When KBiNb2O6 in No. 123 is calculated with DFT-PBEsol, the volume is 13.2 Å³ per atom. When cubic Rb3Bi (-1.6% uniaxial deformation along [110]) is calculated with DFT-PBEsol, the volume is 44.0 Å³ per atom. We ran RPBE on LiNbO3 in No. 127 and found that its volume is 11.7 Å³ per atom. Experiment gives LiNbO3 (R3c) a volume of 10.62 Å³/atom (diffraction). We ran DFT-PBEsol on TaNbO5 in Pmn21 (-3% biaxial strain in the (001) plane) and found that its volume is 13.4 Å³ per atom.